Calculated properties

r²SCAN predicts that a (001)-oriented surface of Ta₂AlO₆ (P4₂/mnm, no. 136) (8.9 Å thin film) has a ⟨d_NN⟩ of 1.887 Å, a slab thickness d between the centres of the outermost atoms of 7.674 Å and a minimum atomic pair distance r_min of 1.831 Å. mBEEF gives the (10-11) surface of La2PtAl6Si4 (R-3m) (10.8 Å film) an electronic DOS in a window of about ±0.2 eV centered on the Fermi energy of 0.279 states/eV per atom. GGA-PBEsol predicts that CdSn₃Te₄ (P4/mmm, no. 123) has a V/N of 30 A^3/atom. WC gives a neutral O vacancy (site 6 of 6) in SrBiNO5 (P1) (32-atom cell, from the pure elements) (remark: doubtful: it includes the strain energy of another functional's geometry) an E_form of 1.4 eV. HSE06+D3(BJ) gives ordered GaSe₀.₇₅S₀.₂₅ (C2/m, no. 12) a computed lowest direct bandgap of 2.033 eV and a hole conductivity effective mass (directional harmonic mean) of 0.367 m_0. HSE predicts that Zr₁₀Ga₃Bi₃ (P6̄2m, no. 189) has a single-crystal elastic constant C33 of 218.3 GPa, a single-crystal elastic constant C44 of 56.75 GPa and a polycrystalline Poisson's ratio ν (Hill average) of 0.271. MVS predicts that the (010) surface of BaPt2AsSb (P21/m) (9.3 Å film) has a workfunction of 3.8 eV. r²SCAN predicts that the (110) surface of HfZr2Cu (P4/mmm) (11.1 Å film) has an electronic DOS in a window of about ±0.2 eV centered on the Fermi energy of 1.203 states/eV per atom. r2SCAN+rVV10 predicts that ordered TlTa₀.₅Nb₀.₅OBr₄ (P1, no. 1) (remark: doubtful: it includes the strain energy of another functional's geometry) has a ΔE_f of -1.6 eV per atom. HSE predicts that CaSnS₂ (P4/nmm, no. 129) has a computed lowest direct bandgap of 0.860 eV. SG4 gives silver gallium ditelluride (I4̄2d, no. 122) a computed maximum gap around the Fermi energy of 0.339 eV and a computed electronic gap between occupied and empty levels of 0.339 eV. Experimentally, AgGaTe2 (I-42d) has a band gap of 1.32 eV. vdW-DF-C09 gives MnPdAl₂ (P4/mmm, no. 123) a magnetization M of 0.5 μB per atom. PET-OMat-S (machine-learned potential) predicts that LaZrPd₂ (P4/mmm, no. 123) has a V/N of 22 A^3/atom. GGA-PBEsol gives Pt substituting for Ag (10-fold site) in SrAgO2 (C2/m) (1 in 6) a computed maximum gap around the Fermi energy of 0.546 eV and a computed electronic gap between occupied and empty levels of 0.000 eV. r²SCAN predicts that GaAl₂B₂P₃N₂ (Imm2, no. 44) has a ΔE_f of -0.3 eV per atom. GGA-PBEsol predicts that a (001)-oriented surface of LiVSi₂O₆ (C2/c, no. 15) (9.9 Å thin film) has an electronic DOS in a window of about ±0.2 eV centered on the Fermi energy of 0.280 states/eV per atom, a spin polarization around the Fermi energy of 100 % and a largest single-site spin moment (m_max) of 1.728 Bohr magnetons. GGA-PBEsol gives neutral V_P (site 1 of 2) in ordered InP₀.₇₅As₀.₂₅ (P4̄m2, no. 115) (supercell size: 32 atoms) a computed maximum gap around the Fermi energy of 0.277 eV and a computed electronic gap between occupied and empty levels of 0.000 eV. GGA-PBEsol gives NaGaO2 (I-42d) a median optical transition energy of 8.917 eV. r²SCAN predicts that CrRu₃ (P6̄m2, no. 187) has a unit-cell parameter a of 2.678 Å and a cell length c of 8.414 Å. HISS predicts that a (010)-oriented surface of CaYO₂Cl (C2/m, no. 12) (5.9 Å thin film) has a computed lowest direct bandgap of 5.340 eV. WC gives a neutral Cu vacancy in PdCuAl2 (P4/mmm) (32-atom cell) an electronic DOS in a window of about ±0.4 eV centered on the Fermi energy of 0.221 states/eV per atom. BEEF-vdW predicts that neutral V_B (site 2 of 2) in CaCr₂B₆ (Immm, no. 71) (supercell size: 27 atoms) has an electronic DOS in a window of about ±0.4 eV centered on the Fermi energy of 0.476 states/eV per atom, a spin polarization around the Fermi energy of 4.48 %, a total spin moment per cell of 1.97 Bohr magnetons and a largest single-site spin moment (m_max) of 1.265 Bohr magnetons. GGA-PBEsol gives CaScAuTe₃ (P2₁/m, no. 11) a lowest ω_opt(Γ) (< 0 if imaginary) of 26.38 cm⁻¹. GGA-PBEsol gives neutral V_Se in a sheet of Sb₂SSeTe (supercell size: 20 atoms) an ionization potential of 4.8 eV.